Relaxed structures from a DFT study of Si on O's site in NbO2 (I41/a)

They can include metastable forms and reference structures, such as a clean host or a free molecule. Learned potentials proposed many of the starting structures, and made any amorphous part.

A periodic cell (Nb32O63Si, charge +2), relaxed in r2SCAN with forces of up to 0.15 eV/Å left:
96
Lattice="-6.8629 -6.8629 -2.9952 -6.8629 6.8629 -2.9952 0 0 -11.981" pbc="T T T"
O -12.032 0.185 -16.508
O -7.052 -5.068 -15.03
O -10.623 -1.676 -15.032
O -7.069 1.618 -14.932
O -10.152 1.755 -14.886
Nb -8.673 -1.669 -14.833
O -6.662 5.139 -14.738
Nb -5.139 -1.602 -13.704
Nb -8.583 1.892 -13.633
O -8.568 -3.215 -13.465
O -12.014 0.35 -13.522
O -5.153 3.028 -13.53
Nb -5.13 4.948 -13.502
O -5.129 -3.585 -13.418
O -8.621 -0.144 -13.435
O -5.126 0.302 -13.409
O -8.511 3.79 -13.447
Nb -11.908 -1.602 -13.312
Nb -5.29 -5.157 -12.172
Nb -8.441 -1.686 -12.173
Nb -1.718 -1.705 -12.172
O -7.214 -5.066 -11.971
O -6.472 -1.684 -12.013
O -3.734 -1.73 -11.998
O -7.195 1.679 -12.037
O -3.263 1.738 -12.039
O -6.429 5.173 -11.953
O -10.388 -1.681 -11.869
Nb -11.87 1.612 -11.887
O -9.954 1.729 -11.886
Nb -5.282 1.66 -11.803
Nb -8.435 5.184 -11.811
Nb -5.113 -1.854 -10.562
Nb -1.722 1.604 -10.634
O -5.093 3.276 -10.602
O -8.426 3.582 -10.562
O -8.449 -3.001 -10.497
O -1.646 -0.295 -10.493
O -5.217 -3.775 -10.369
O -8.401 -0.38 -10.409
O -11.993 0.166 -10.361
Nb -8.554 -4.986 -10.325
O -5.226 0.164 -10.326
Nb -8.502 1.617 -10.314
O -3.513 -1.682 -9.321
O -10.113 1.808 -9.08
Nb -5.021 1.805 -9.14
O -3.062 1.779 -8.955
O -6.621 5.158 -9.033
O -10.788 -1.815 -8.87
Nb -8.878 -1.73 -8.905
O -7.069 -5.051 -8.846
O -7.01 1.73 -8.847
Si -6.529 -2.46 -7.916
Nb -5.133 5.038 -7.686
O -5.257 -3.558 -7.555
Nb -4.371 -1.352 -7.591
O -8.716 -0.175 -7.58
Nb -8.592 1.895 -7.625
O -1.565 -0.07 -7.538
O -12.1 0.34 -7.482
O -5.017 0.404 -7.507
O -8.521 3.806 -7.484
O -8.942 -3.312 -7.362
O -5.17 3.11 -7.449
O -6.565 -1.839 -6.328
Nb -8.692 -1.688 -6.176
Nb -1.752 -1.7 -6.182
Nb -5.298 -5.165 -6.078
O -7.242 -5.073 -6.089
O -10.68 -1.637 -6.081
O -3.29 1.757 -6.129
O -6.528 5.165 -6.131
O -9.97 1.708 -6.042
O -7.239 1.676 -6.027
O -3.698 -1.902 -5.835
Nb -11.898 1.744 -5.824
Nb -5.297 1.753 -5.832
Nb -8.468 5.166 -5.819
O -5.222 0.111 -4.69
O -8.617 -3.023 -4.572
O -8.587 -0.346 -4.589
Nb -1.838 1.587 -4.633
O -8.591 3.572 -4.575
O -5.205 -3.797 -4.535
O -1.765 -0.351 -4.5
Nb -5.16 -1.852 -4.355
O -5.273 3.223 -4.384
Nb -5.429 5.247 -4.432
Nb -8.595 -4.983 -4.337
Nb -8.621 1.609 -4.33
Nb -5.042 1.587 -3.154
O -3.616 -1.751 -3.081
O -6.711 -1.715 -3.066
O -3.141 1.607 -2.909
O -1.679 -0.12 -1.542

A periodic cell (Nb32O63Si, charge +4), relaxed in r2SCAN with forces of up to 0.25 eV/Å left:
96
Lattice="-6.8629 -6.8629 -2.9952 -6.8629 6.8629 -2.9952 0 0 -11.981" pbc="T T T"
Nb -11.689 -1.851 -16.494
O -12.014 0.194 -16.445
Nb -8.365 5.186 -15.154
O -7.053 -5.071 -15.041
O -7.063 1.664 -14.964
O -10.545 -1.646 -14.908
O -10.169 1.795 -14.883
Nb -8.546 -1.678 -14.805
O -6.463 5.162 -14.667
Nb -8.581 1.851 -13.671
Nb -5.138 -1.532 -13.622
O -12.069 0.381 -13.589
O -5.126 3.097 -13.512
O -5.206 -3.548 -13.44
O -8.479 -3.212 -13.391
O -8.513 -0.141 -13.38
O -5.137 0.38 -13.406
O -8.606 3.821 -13.438
Nb -11.91 -1.579 -13.237
Nb -5.31 -5.115 -12.177
O -3.585 -1.782 -12.153
Nb -8.327 -1.654 -12.094
O -9.942 1.628 -11.988
O -7.207 1.788 -12.028
O -3.256 1.766 -11.983
Nb -8.312 5.179 -11.953
O -7.257 -5.175 -11.931
Nb -11.773 1.321 -11.881
O -6.433 5.149 -11.938
O -10.276 -1.757 -11.843
O -6.35 -1.66 -11.812
Nb -5.309 1.767 -11.822
Nb -11.982 -1.721 -10.705
O -8.612 3.678 -10.71
Nb -4.689 -1.656 -10.582
Nb -1.71 1.667 -10.639
O -5.024 3.29 -10.509
O -5.348 -3.735 -10.364
O -8.4 -0.302 -10.403
O -1.805 -0.317 -10.443
O -5.111 0.22 -10.418
O -8.089 -3.069 -10.263
Nb -8.541 1.711 -10.305
O -12.088 0.266 -10.232
Si -6.633 -3.265 -9.336
O -10.189 1.749 -9.103
Nb -5.074 1.798 -9.113
O -7.051 -4.904 -8.952
Nb -8.718 4.932 -8.996
O -6.698 5.055 -9.049
O -10.776 -1.668 -8.902
O -3.728 -1.691 -8.938
O -7.03 1.841 -8.888
O -3.075 1.77 -8.926
Nb -8.898 -1.604 -8.837
Nb -8.639 1.874 -7.681
O -5.252 -3.821 -7.63
O -8.872 -3.28 -7.601
Nb -5.367 -1.649 -7.588
O -5.325 0.252 -7.594
O -8.624 -0.131 -7.47
O -12.128 0.383 -7.474
O -5.138 3.16 -7.485
O -1.657 -0.33 -7.379
Nb -1.787 1.598 -7.391
O -8.641 3.826 -7.327
Nb -8.424 -1.739 -6.228
O -3.328 1.68 -6.175
O -6.519 5.173 -6.176
O -7.287 -5.057 -6.081
O -3.826 -1.86 -6.129
O -10.63 -1.672 -6.087
O -9.988 1.74 -6.042
O -7.268 1.725 -6.043
Nb -5.325 -5.023 -5.936
O -6.507 -1.819 -5.883
Nb -5.331 1.801 -5.898
Nb -11.907 1.748 -5.794
Nb -8.423 5.192 -5.736
O -5.146 0.201 -4.697
O -8.627 -0.362 -4.573
O -1.777 -0.375 -4.618
Nb -1.868 1.588 -4.563
O -5.121 -3.727 -4.47
O -8.695 -3.007 -4.534
O -5.254 3.285 -4.466
O -8.53 3.588 -4.503
Nb -5.484 5.282 -4.467
Nb -5.054 -1.715 -4.353
Nb -8.648 1.587 -4.388
Nb -8.62 -4.955 -4.32
Nb -5.068 1.683 -3.183
O -6.62 -1.693 -3.14
O -3.593 -1.651 -2.975
O -3.14 1.665 -2.926
O -1.676 -0.078 -1.496

A periodic cell (Nb32O63Si, charge +1, atomic moments summing to 0.9 μB), relaxed in r2SCAN with forces of up to 0.16 eV/Å left:
96
Lattice="-6.8629 -6.8629 -2.9952 -6.8629 6.8629 -2.9952 0 0 -11.981" pbc="T T T"
O -12.05 0.186 -16.496
O -7.051 -5.065 -15.029
O -10.634 -1.679 -15.048
Nb -8.692 -1.665 -14.854
O -7.064 1.625 -14.928
O -10.152 1.756 -14.897
O -6.695 5.131 -14.762
Nb -5.145 -1.603 -13.696
Nb -8.586 1.89 -13.638
O -8.581 -3.216 -13.48
O -12.007 0.35 -13.515
O -5.155 3.019 -13.516
Nb -5.151 4.943 -13.547
O -5.134 -3.588 -13.414
O -8.628 -0.142 -13.441
O -5.135 0.302 -13.41
O -8.52 3.787 -13.449
Nb -11.909 -1.603 -13.32
Nb -5.295 -5.158 -12.166
Nb -8.444 -1.689 -12.189
Nb -1.757 -1.704 -12.175
O -7.218 -5.064 -11.973
O -6.482 -1.683 -12.009
O -3.761 -1.725 -11.991
O -7.2 1.681 -12.039
O -3.266 1.725 -12.038
O -6.431 5.179 -11.951
O -10.393 -1.68 -11.873
Nb -11.868 1.616 -11.875
O -9.952 1.734 -11.89
Nb -5.287 1.661 -11.804
Nb -8.428 5.182 -11.813
Nb -1.723 1.604 -10.634
O -5.094 3.277 -10.606
O -8.427 3.585 -10.558
O -8.482 -3.019 -10.524
Nb -5.136 -1.86 -10.519
O -1.652 -0.293 -10.494
O -5.212 -3.786 -10.368
O -8.426 -0.368 -10.431
O -11.992 0.164 -10.363
Nb -8.56 -4.983 -10.319
O -5.236 0.167 -10.326
Nb -8.501 1.613 -10.312
O -3.513 -1.678 -9.311
O -10.113 1.815 -9.081
Nb -5.023 1.807 -9.143
O -3.068 1.776 -8.961
O -6.614 5.167 -9.029
O -7.065 -5.064 -8.857
O -10.775 -1.82 -8.886
Nb -8.834 -1.734 -8.89
O -7.011 1.743 -8.847
Si -6.521 -2.434 -7.892
Nb -5.127 5.031 -7.675
O -5.254 -3.552 -7.554
Nb -4.355 -1.346 -7.577
O -8.693 -0.152 -7.591
O -1.568 -0.07 -7.551
Nb -8.593 1.896 -7.624
O -12.093 0.348 -7.482
O -5.023 0.404 -7.512
O -8.515 3.811 -7.485
O -8.953 -3.339 -7.365
O -5.171 3.105 -7.446
O -6.496 -1.828 -6.292
Nb -8.648 -1.691 -6.226
Nb -1.747 -1.695 -6.182
Nb -5.297 -5.16 -6.082
O -7.239 -5.076 -6.085
O -3.298 1.737 -6.131
O -6.519 5.166 -6.112
O -10.657 -1.627 -6.045
O -9.972 1.719 -6.038
O -7.24 1.682 -6.027
O -3.69 -1.909 -5.821
Nb -11.901 1.741 -5.819
Nb -5.293 1.746 -5.827
Nb -8.46 5.167 -5.823
O -5.217 0.107 -4.678
O -8.623 -3.032 -4.583
O -8.589 -0.336 -4.595
Nb -1.835 1.591 -4.635
O -8.59 3.579 -4.571
O -5.2 -3.802 -4.529
O -1.762 -0.356 -4.495
O -5.271 3.222 -4.397
Nb -5.375 5.252 -4.415
Nb -8.597 -4.973 -4.336
Nb -5.158 -1.858 -4.347
Nb -8.614 1.597 -4.333
Nb -5.04 1.59 -3.155
O -3.615 -1.752 -3.072
O -6.718 -1.718 -3.064
O -3.143 1.595 -2.903
O -1.672 -0.123 -1.543

A periodic cell (Nb32O63Si, charge +3, atomic moments summing to 1 μB), relaxed in r2SCAN with forces of up to 0.15 eV/Å left:
96
Lattice="-6.8629 -6.8629 -2.9952 -6.8629 6.8629 -2.9952 0 0 -11.981" pbc="T T T"
O -12.037 0.188 -16.511
O -7.053 -5.082 -15.025
O -10.63 -1.67 -15.033
O -7.069 1.623 -14.929
O -10.149 1.764 -14.891
Nb -8.683 -1.668 -14.838
O -6.664 5.143 -14.744
Nb -5.144 -1.602 -13.7
Nb -8.583 1.884 -13.636
O -8.585 -3.221 -13.466
O -11.994 0.353 -13.529
O -5.149 3.035 -13.534
Nb -5.129 4.953 -13.504
O -5.127 -3.584 -13.414
O -8.623 -0.139 -13.435
O -5.136 0.303 -13.399
O -8.524 3.802 -13.44
Nb -11.918 -1.601 -13.31
Nb -5.293 -5.159 -12.171
Nb -8.458 -1.69 -12.182
Nb -1.715 -1.702 -12.178
O -3.26 1.74 -12.054
O -7.216 -5.074 -11.979
O -6.487 -1.683 -12.009
O -3.734 -1.726 -11.993
O -7.198 1.709 -12.036
O -6.445 5.168 -11.959
O -10.395 -1.671 -11.862
Nb -11.862 1.609 -11.892
O -9.933 1.753 -11.873
Nb -8.437 5.177 -11.858
Nb -5.271 1.666 -11.8
Nb -5.12 -1.852 -10.581
Nb -1.728 1.61 -10.636
O -5.089 3.282 -10.601
O -8.455 -3.021 -10.522
O -1.662 -0.307 -10.475
O -8.371 3.632 -10.481
O -5.212 -3.773 -10.367
O -8.407 -0.38 -10.381
O -11.968 0.17 -10.352
Nb -8.553 -4.994 -10.33
O -5.23 0.162 -10.328
Nb -8.485 1.603 -10.339
O -3.536 -1.681 -9.308
O -10.088 1.842 -9.105
Nb -5.032 1.806 -9.141
O -6.626 5.201 -9.021
O -7.051 -5.083 -8.859
O -10.793 -1.838 -8.868
Nb -8.884 -1.769 -8.919
O -3.061 1.75 -8.948
O -7.012 1.734 -8.831
Si -6.529 -2.48 -7.922
O -8.718 -0.198 -7.651
Nb -5.14 5.043 -7.682
O -5.252 -3.562 -7.558
Nb -4.372 -1.345 -7.579
Nb -8.586 1.86 -7.595
O -1.521 -0.107 -7.527
O -12.098 0.339 -7.483
O -5.023 0.403 -7.507
O -8.536 3.802 -7.55
O -5.163 3.111 -7.447
O -8.953 -3.31 -7.327
O -6.565 -1.827 -6.352
Nb -8.704 -1.681 -6.163
Nb -5.267 -5.164 -6.07
O -7.223 -5.063 -6.097
Nb -1.762 -1.685 -6.132
O -10.682 -1.62 -6.089
O -3.286 1.727 -6.119
O -6.541 5.157 -6.135
O -9.965 1.684 -6.042
O -7.24 1.679 -6.026
O -3.714 -1.887 -5.822
Nb -11.901 1.748 -5.823
Nb -5.284 1.761 -5.83
Nb -8.48 5.162 -5.825
O -5.232 0.121 -4.69
O -8.612 -3.019 -4.575
O -8.582 -0.345 -4.585
Nb -1.814 1.614 -4.631
O -8.597 3.575 -4.574
O -5.207 -3.792 -4.529
O -1.784 -0.348 -4.512
O -5.272 3.218 -4.374
Nb -5.433 5.245 -4.438
Nb -8.585 -4.985 -4.346
Nb -5.177 -1.845 -4.346
Nb -8.617 1.613 -4.324
O -3.624 -1.761 -3.084
O -6.72 -1.718 -3.053
Nb -5.036 1.584 -3.143
O -3.139 1.597 -2.91
O -1.675 -0.124 -1.558

A periodic cell (Nb32O63Si, charge +6), relaxed in r2SCAN with forces of up to 0.19 eV/Å left:
96
Lattice="-6.8629 -6.8629 -2.9952 -6.8629 6.8629 -2.9952 0 0 -11.981" pbc="T T T"
O -11.947 0.096 -16.502
Nb -8.613 -1.716 -15.11
O -10.159 1.685 -14.999
O -10.583 -1.743 -14.902
O -7.032 1.776 -14.907
Nb -8.671 4.82 -14.943
O -6.617 -1.663 -14.734
Nb -8.623 1.827 -13.699
Nb -5.053 4.98 -13.598
Nb -8.291 -5.353 -13.494
O -5.123 -3.609 -13.544
O -8.462 -3.237 -13.537
Nb -5.049 -1.586 -13.517
O -8.579 -0.208 -13.529
O -5.026 0.382 -13.467
Nb -11.984 -1.502 -13.35
O -12.048 0.435 -13.44
O -5.007 3.013 -13.413
O -8.613 3.758 -13.254
Nb -5.289 -5.178 -12.271
Nb -8.405 -1.721 -12.293
O -10.432 -1.714 -11.966
O -10.019 1.691 -11.993
O -6.456 5.153 -12.015
O -3.738 -1.722 -11.884
O -6.489 -1.645 -11.93
O -7.207 1.638 -11.94
O -7.211 -5.19 -11.821
O -3.114 1.624 -11.832
Nb -5.209 1.715 -11.812
Nb -8.382 5.14 -11.749
O -5.127 -3.755 -10.727
O -8.463 -3.071 -10.713
Nb -8.679 1.515 -10.629
O -8.541 -0.457 -10.46
O -1.604 -0.398 -10.517
O -11.988 0.356 -10.493
O -5.279 3.273 -10.502
O -5.297 0.247 -10.362
O -8.518 3.542 -10.395
Nb -8.608 -5.036 -10.273
Nb -5.177 -1.803 -10.237
Nb -5.164 -4.821 -9.085
Nb -8.784 -2.101 -9.052
Nb -4.866 1.85 -9.125
O -10.611 -1.725 -8.977
O -3.57 -1.664 -8.988
O -7.209 1.41 -8.992
O -9.878 1.587 -8.974
O -2.998 1.717 -9.04
O -7.058 -4.993 -8.875
O -6.664 5.212 -8.913
Si -6.858 -0.156 -8.478
Nb -5.125 5.121 -7.666
Nb -5.041 -1.955 -7.599
O -8.271 -0.356 -7.554
O -5.473 0.278 -7.597
O -11.92 0.257 -7.512
O -5.222 3.14 -7.515
O -8.571 3.774 -7.461
O -1.666 -0.179 -7.445
Nb -8.806 1.881 -7.386
O -4.927 -3.909 -7.289
O -8.485 -3.057 -7.35
Nb -11.985 -1.729 -7.281
O -3.406 1.584 -6.151
O -6.451 -1.782 -6.106
O -10.391 -1.703 -6.065
Nb -1.832 -1.726 -6.136
O -7.302 1.731 -6.083
O -7.299 -5.251 -6.018
Nb -5.413 -5.339 -5.951
O -10.053 1.664 -5.989
O -6.519 5.251 -5.991
O -3.765 -1.739 -5.907
Nb -5.315 1.671 -5.876
Nb -8.392 -1.69 -5.748
Nb -1.845 1.837 -4.71
O -5.169 3.218 -4.653
O -8.655 3.83 -4.728
O -5.162 -3.823 -4.574
O -8.595 -3.282 -4.523
O -1.763 -0.238 -4.547
O -8.511 -0.138 -4.478
O -5.287 0.145 -4.538
Nb -5.237 -1.849 -4.351
Nb -8.601 1.878 -4.318
O -7.216 -5.269 -3.286
Nb -5.123 1.709 -3.162
Nb -1.563 -1.498 -3.086
O -3.687 -1.683 -3.045
O -3.127 1.692 -3.043
O -6.666 5.032 -2.967
Nb -5.3 -5.192 -2.877
O -1.781 -0.4 -1.472
Nb -1.97 1.632 -1.43

A periodic cell (Nb32O63Si, charge +5, atomic moments summing to 0.9 μB), relaxed in r2SCAN with forces of up to 0.42 eV/Å left:
96
Lattice="-6.8629 -6.8629 -2.9952 -6.8629 6.8629 -2.9952 0 0 -11.981" pbc="T T T"
Nb -11.655 -1.85 -16.499
O -12.005 0.192 -16.449
Nb -8.353 5.178 -15.124
O -7.054 -5.085 -15.049
O -7.06 1.658 -14.972
O -10.54 -1.649 -14.9
O -10.168 1.791 -14.903
Nb -8.537 -1.68 -14.81
O -6.44 5.162 -14.67
Nb -8.587 1.792 -13.688
Nb -5.133 -1.531 -13.616
O -12.058 0.387 -13.597
O -5.119 3.099 -13.515
O -5.207 -3.549 -13.449
O -8.473 -3.215 -13.393
O -8.519 -0.158 -13.356
O -5.138 0.383 -13.403
O -8.616 3.781 -13.439
Nb -11.916 -1.577 -13.235
Nb -5.312 -5.115 -12.187
O -3.579 -1.78 -12.146
Nb -8.333 -1.674 -12.084
O -9.939 1.662 -11.984
O -7.217 1.818 -12.026
O -3.255 1.763 -11.981
Nb -8.299 5.14 -12.038
O -7.257 -5.18 -11.93
Nb -11.77 1.317 -11.888
O -6.43 5.142 -11.948
O -10.281 -1.76 -11.842
O -6.357 -1.661 -11.815
Nb -5.308 1.772 -11.826
Nb -11.987 -1.711 -10.711
Nb -4.699 -1.655 -10.59
Nb -1.708 1.682 -10.64
O -8.604 3.755 -10.627
O -5.027 3.291 -10.505
O -5.35 -3.738 -10.372
O -8.41 -0.296 -10.404
O -1.799 -0.31 -10.428
O -5.119 0.225 -10.419
O -8.095 -3.075 -10.266
Nb -8.539 1.697 -10.333
O -12.065 0.278 -10.233
Si -6.635 -3.271 -9.348
O -10.164 1.765 -9.102
Nb -5.061 1.799 -9.112
O -6.707 5.085 -9.052
O -7.051 -4.914 -8.959
O -3.731 -1.709 -8.953
O -10.778 -1.678 -8.904
O -7.04 1.836 -8.911
O -3.067 1.771 -8.92
Nb -8.725 4.952 -8.938
Nb -8.904 -1.614 -8.842
Nb -8.632 1.827 -7.674
O -5.258 -3.828 -7.624
O -8.869 -3.287 -7.612
Nb -5.358 -1.65 -7.591
O -5.326 0.253 -7.597
O -1.685 -0.384 -7.451
O -8.614 -0.147 -7.461
O -12.114 0.382 -7.487
O -5.153 3.163 -7.494
Nb -1.775 1.542 -7.392
O -8.634 3.805 -7.344
Nb -8.415 -1.754 -6.227
O -3.319 1.68 -6.178
O -6.53 5.179 -6.184
O -7.284 -5.072 -6.077
O -3.827 -1.847 -6.123
O -10.625 -1.679 -6.1
O -9.982 1.742 -6.047
O -7.264 1.723 -6.047
Nb -5.325 -5.014 -5.93
O -6.5 -1.823 -5.886
Nb -5.322 1.806 -5.908
Nb -11.907 1.745 -5.802
Nb -8.428 5.178 -5.726
O -5.14 0.209 -4.704
O -8.627 -0.375 -4.584
O -1.778 -0.376 -4.618
Nb -1.866 1.605 -4.564
O -5.115 -3.721 -4.472
O -8.697 -3.017 -4.532
O -5.25 3.284 -4.468
O -8.531 3.59 -4.492
Nb -5.494 5.279 -4.479
Nb -5.051 -1.704 -4.353
Nb -8.643 1.575 -4.398
Nb -8.622 -4.967 -4.324
Nb -5.068 1.684 -3.181
O -6.617 -1.688 -3.14
O -3.588 -1.661 -2.976
O -3.136 1.651 -2.93
O -1.686 -0.103 -1.492

A periodic cell (Nb32O63Si), relaxed in r2SCAN with forces of up to 0.13 eV/Å left:
96
Lattice="-6.8629 -6.8629 -2.9952 -6.8629 6.8629 -2.9952 0 0 -11.981" pbc="T T T"
Si -13.264 0.208 -16.872
O -10.208 1.493 -15.146
Nb -8.633 4.815 -15.087
O -10.62 -1.68 -14.955
O -6.965 -5.381 -14.92
Nb -8.671 -1.629 -14.885
O -7.027 1.696 -14.935
Nb -8.648 1.846 -13.719
O -8.432 -3.22 -13.603
Nb -5.094 -1.785 -13.638
O -8.56 -0.146 -13.458
O -5.161 0.272 -13.498
O -5.241 3.004 -13.454
Nb -5.094 5 -13.549
O -12.052 0.199 -13.365
O -8.626 3.786 -13.347
O -5.109 -3.695 -13.177
Nb -8.414 -1.687 -12.156
O -9.976 1.692 -12.061
O -7.27 -5.135 -12.036
Nb -5.384 1.516 -12.019
O -3.279 1.626 -12.036
O -7.298 1.724 -11.995
Nb -5.295 -5.296 -11.872
O -10.391 -1.776 -11.946
O -3.709 -1.671 -11.919
O -6.476 -1.615 -11.932
O -6.516 5.025 -11.934
Nb -11.896 1.692 -11.815
Nb -8.442 5.163 -11.782
O -5.108 3.067 -10.718
O -1.216 -0.306 -10.59
Nb -1.85 1.727 -10.621
O -8.556 -3.048 -10.517
O -8.596 -0.338 -10.498
O -12.04 0.136 -10.504
O -8.678 3.61 -10.535
O -5.183 -3.72 -10.433
O -5.196 0.379 -10.437
Nb -8.674 1.583 -10.373
Nb -8.603 -4.975 -10.335
Nb -5.123 -1.757 -10.34
Nb -5.146 5.031 -10.261
O -7.058 -5.127 -9.064
O -3.581 -1.53 -9.099
O -7.077 1.793 -9.087
O -10.594 -1.684 -9.003
O -6.657 -1.656 -9.02
O -3.15 1.742 -9.041
Nb -5.093 2.037 -8.97
O -10.145 1.785 -8.909
O -6.735 5.082 -8.905
Nb -8.669 -1.706 -8.8
Nb -8.566 1.871 -7.669
Nb -5.111 4.994 -7.662
Nb -5.106 -1.52 -7.571
O -5.148 0.424 -7.562
O -5.124 -3.577 -7.531
O -1.705 -0.127 -7.524
O -11.912 0.428 -7.494
O -8.571 3.825 -7.468
O -8.527 -3.245 -7.372
O -8.558 -0.128 -7.436
Nb -11.917 -1.501 -7.268
O -5.158 3.051 -7.269
Nb -5.298 -5.17 -6.198
Nb -1.833 -1.694 -6.186
Nb -8.414 -1.66 -6.118
O -7.245 -5.285 -5.994
O -7.194 1.719 -6.041
O -3.261 1.686 -6.034
O -9.941 1.759 -6.015
Nb -8.366 5.286 -5.995
O -3.782 -1.718 -5.92
O -6.466 -1.642 -5.947
O -6.427 5.172 -5.882
O -10.399 -1.733 -5.792
Nb -5.3 1.687 -5.721
O -8.564 3.677 -4.79
O -5.411 -3.784 -4.665
Nb -1.721 1.674 -4.68
O -8.513 -0.273 -4.512
O -1.683 -0.309 -4.539
O -4.957 3.24 -4.469
Nb -8.571 -5.099 -4.383
O -8.487 -3.166 -4.41
O -5.056 0.16 -4.427
Nb -5.102 -1.867 -4.252
Nb -8.55 1.717 -4.341
Nb -5.015 1.717 -3.11
O -6.678 4.769 -3.105
O -6.666 -1.648 -2.996
O -3.036 1.642 -2.956
Nb -4.9 -4.656 -2.934
O -3.501 -1.608 -2.919
O -1.605 -0.369 -1.384

A periodic cell (Nb32O63Si, charge +2), relaxed in r2SCAN with forces of up to 0.22 eV/Å left:
96
Lattice="-6.8629 -6.8629 -2.9952 -6.8629 6.8629 -2.9952 0 0 -11.981" pbc="T T T"
Si -13.377 0.137 -17.069
Nb -12.296 1.42 -15.174
O -10.558 -1.596 -14.953
O -10.202 1.589 -15.016
Nb -8.561 -1.581 -14.801
O -7.098 1.624 -14.849
Nb -5.094 -1.822 -13.69
O -8.351 -3.192 -13.607
Nb -8.671 1.826 -13.64
O -12.148 0.188 -13.508
O -5.084 0.242 -13.49
O -5.2 2.996 -13.475
O -8.535 3.774 -13.475
Nb -8.479 -5.109 -13.341
O -5.169 -3.771 -13.302
O -8.541 -0.171 -13.308
Nb -5.093 4.871 -13.206
Nb -1.86 -1.79 -12.153
O -10.453 -1.778 -12.016
Nb -8.451 -1.72 -12.019
O -6.479 -1.654 -11.995
O -3.745 -1.724 -11.972
Nb -11.903 1.639 -11.955
O -9.98 1.65 -12.007
O -7.146 1.681 -11.964
O -6.626 5.007 -11.952
Nb -5.215 1.436 -11.946
O -3.029 1.645 -11.877
O -7.284 -4.893 -11.69
O -5.016 3.054 -10.755
O -1.352 -0.326 -10.586
O -12.044 0.128 -10.576
O -8.691 3.598 -10.596
O -5.188 -3.804 -10.505
O -8.566 -0.336 -10.498
O -8.627 -3.055 -10.419
Nb -5.234 -1.911 -10.37
O -5.129 0.303 -10.399
Nb -8.572 1.61 -10.356
Nb -5.177 5.025 -10.358
Nb -8.61 -5.008 -10.152
Nb -12.016 1.7 -9.299
O -10.64 -1.656 -9.215
O -3.672 -1.619 -9.206
O -6.991 1.838 -9.085
O -6.664 -1.668 -8.957
O -3.051 1.781 -8.955
Nb -5.023 1.96 -8.982
O -6.756 5.072 -8.999
O -7.147 -5.153 -8.894
O -10.091 1.766 -8.921
Nb -1.765 -1.697 -8.829
Nb -8.706 -1.665 -8.74
O -5.078 -3.611 -7.665
Nb -8.509 1.86 -7.661
Nb -5.173 4.987 -7.749
O -5.08 0.409 -7.565
O -8.619 -3.316 -7.541
Nb -5.133 -1.554 -7.541
Nb -11.633 -1.502 -7.519
O -1.726 -0.124 -7.537
O -11.813 0.417 -7.45
O -8.527 3.815 -7.473
O -8.549 -0.088 -7.363
O -5.099 3.06 -7.308
Nb -1.87 -1.714 -6.18
Nb -8.598 -1.717 -6.14
O -6.55 -1.699 -6.065
O -7.186 1.727 -6.011
O -9.908 1.87 -5.98
O -7.104 -5.288 -5.899
O -3.818 -1.749 -5.919
O -3.228 1.696 -5.901
Nb -8.361 5.185 -5.885
O -6.379 5.203 -5.935
Nb -5.29 1.719 -5.752
O -10.656 -1.619 -5.723
O -5.396 -3.78 -4.768
O -1.714 -0.355 -4.567
O -8.389 3.619 -4.568
Nb -8.576 -5.023 -4.527
O -8.559 -0.316 -4.548
O -5.118 0.153 -4.481
O -8.556 -3.087 -4.392
O -5.106 3.311 -4.394
Nb -5.125 -1.873 -4.311
Nb -8.586 1.607 -4.315
Nb -1.749 1.588 -4.299
Nb -5.162 1.681 -3.16
O -7.082 -5.428 -3.092
Nb -4.901 -4.708 -3.069
O -6.663 -1.583 -3.058
O -3.493 -1.726 -3.003
O -6.42 5.503 -2.944
O -3.211 1.658 -2.815
O -1.695 -0.235 -1.426
